First-principles data

crystal & symmetry & case & experiment & method & remark & result \\
\hline
3C-SiC & F$\bar{4}$3m & under 4 GPa & SiC (F-43m) at ambient pressure: volume = 10.35 Å³/atom (diffraction) & DFT (PBEsol) & - & V/N 10 Å³/atom \\
W2PtNi & Pmmm & +0.5% biaxial strain in the (001) plane & - & PET-OMat-S (machine-learned potential) & - & V/N 15 Å³/atom \\
AuInTe$_{2}$ & - & 2D slab & - & DFT (PBE) & doubtful; without LO-TO splitting & highest optical phonon frequency at Γ 163 cm⁻¹ \\
zinc-blende WC & - & - & WC (hexagonal, P-6m2): bulk modulus = 439 GPa & DFT (PBEsol) & - & bulk modulus B$_{0}$ 280 GPa \\
monoclinic ordered Hg$_{0.125}$Zn$_{0.875}$Te & Pm & (010) in-plane biaxial strain of -1.5% & - & PBE0@PBE & - & calculated band gap 2.4 eV \\
hexagonal Nd$_{3}$CoAlS$_{7}$ & P6$_{3}$ & - & - & DFT (PBE) & - & enthalpy of formation -1.9 eV/atom \\
β-Si$_{3}$N$_{4}$ & - & - & Si3N4 (amorphous): electron mass = 0.5 m_e (film, approximate value) & DFT (PBEsol) & - & m$_{e}$* 0.50 mₑ \\
rhombohedral ordered Mg$_{0.5}$Zn$_{0.5}$HfO$_{3}$ & R3 & - & - & optB88-vdW+U & - & calculated minimum vertical band gap 4.875 eV \\
BaPO3 & P21/c & +3% uniaxial strain along [100], other dimensions held & - & rSCAN & - & m$_{e}$* 1.44 mₑ \\
rhombohedral Bi$_{2}$Te$_{3}$ & R$\bar{3}$m & - & electron mass = 0.58 m_e (tetradymite, density-of-states) & DFT (PBE) & doubtful: the gap is so narrow that the bands may be inverted & m$_{e}$* 0.09 mₑ \\
ZrTaCN & P3m1 & - & - & DFT (PBE) & - & V/N 12 Å³/atom \\
monoclinic Ti$_{2}$NbVO$_{8}$ & C2/m & under 6 GPa & - & SCAN & - & max. atomic spin moment m$_{s}$ 1.691 Bohr magnetons \\